| Formula | Space group | System | Method | Remark | Result | experiment |
|---|---|---|---|---|---|---|
| MoTe2 | P2_1/m | - | r²SCAN | doubtful: it includes the strain energy of another functional's geometry | E_form -0.3 eV/atom | formation enthalpy = -84 kJ/mol (powder, 298.15 K, quoted from O'Hare and Hope) |
| BaPbSr2Ti4O12 | P4/mmm | - | PBE | doubtful: the cell and its end members may not have kept one structure | mixing energy relative to BaSrTi2O6 and PbSrTi2O6 in the P4/mmm structure 0.096 meV atom⁻¹ | - |
| AlN | Fm-3m | (110) slab, 11.5 Å film | LDA | - | ionization potential (IP) 4.8 eV | AlN (P63mc): ionisation energy = 9.5 eV (air-exposed epitaxial film, unchanged after sputter and anneal, synchrotron ARUPS) |
| CsAgF3 perovskite | I4/mcm | - | PBE | - | lattice parameter a 6.583 angstrom; cell parameter along the c axis 8.748 angstrom; density ρ 5.218 g/cm³; avg. NN distance rNN 2.331 angstrom; avg. distance from Ag to its 4 NNs 2.138 angstrom | a = 6.489, c = 8.52 Å (powder, X-ray diffraction) |
| Ga5P4As | Imm2 | (100) slab, 3.9 Å film | MACE-MPA-0 (machine-learned potential) | - | surface energy σ 0.6 J/m^2 | - |
| Sc2InCu3O6 | C2/m | - | MACE-MPA-0+D3(BJ) (machine-learned potential) | - | mean atomic volume 13 A^3/atom | - |
| B4 MgO | - | neutral magnesium vacancy defect (v_Mg), 36-atom cell | PBEsol | - | average outward relaxation of the first-neighbor shell around the defect 0.231 angstrom; maximum atomic displacement in the host lattice 0.318 angstrom | - |
| NbWSTe3 | P3m1 | Sb substituting for Te (site 3 of 3), 1 in 12 | PET-OMAD-S (machine-learned potential) | doubtful: it includes the strain energy of another functional's geometry | energy of substitution 0.6 eV | - |
| Hf4PtS8Se2 | Cm | ultrathin sheet, 1 layer | r2SCAN+D3(BJ)-ATM | - | ionization potential (IP) 6.1 eV | - |
| InGaO3 | R32 | neutral indium vacancy defect (v_In), 40-atom cell, from the pure elements | PBE | doubtful: it includes the strain energy of another functional's geometry | defect formation energy 7.3 eV | - |
| CdZnTe2 | P3m1 | (11-20) slab, 4.5 Å film | HSE06@PBE | - | electron affinity 3.0 eV | - |
| CdHgZnS3 | Imm2 | - | PET-OMAD-S+D3(BJ) (machine-learned potential) | - | frequency of the lowest Γ-point optical mode (negative values denote imaginary frequencies) 28.36 1/cm | - |